Task: estimate the GFN1-xTB (tight binding) result for AlB5N6 [P3m1] (+2% uniaxial strain along [1-100]).
Answer: total energy per atom referenced to zero strain 5.045 meV/atom and uniaxial tensile stress (negative in compression) 11.80 GPa

Task: estimate the HSE06@PBE result for ordered Sn0.5GeSi1.5N4 [Pm] (+2.4% biaxial strain in the (001) plane, other dimensions held).
Answer: calculated E_g^dir 3.767 eV

Q: What does vdW-DF-cx give for SnNbMoSe6 [P3m1] (at 4 GPa)?
A: The calculated energy band gap is 0.0 eV.

Task: estimate the PBE result for perovskite cesium cadmium fluoride (+2% biaxial strain in the (111) plane) (remark: doubtful).
Answer: orientationally averaged effective hole mass (harmonic average) 1.160 mₑ

Q: What does PBE0@PBE give for RbBe2BO3F2 [R32] (-1.2% biaxial strain in the (0001) plane)?
A: The calculated energy band gap is 8.6 eV.
In experiments on unstrained RbBe2BO3F2 (R32), the optical gap is 8.18 eV (UV absorption edge).

Task: estimate the PBEsol result for HfTaGe2Si2 [C2].
Answer: calculated energy band gap 0.0 eV

Q: What does PBE give for GeSiO4 [C2221] (-1% uniaxial strain along [001])?
A: The a-axis lattice constant is 7.188 angstrom, the length of lattice vector b is 7.197 angstrom, the cell parameter along the c axis is 7.042 angstrom, the density ρ is 3.003 g/cm3, the minimum first-shell distance around Si is 1.635 angstrom and the distance from Si to its farthest first-shell neighbor is 1.637 angstrom.

Task: estimate the PBEsol result for ordered Ga0.5Al0.5N [R3m].
Answer: frequency of the lowest Γ-point optical mode (negative values denote imaginary frequencies) 175.4 cm^-1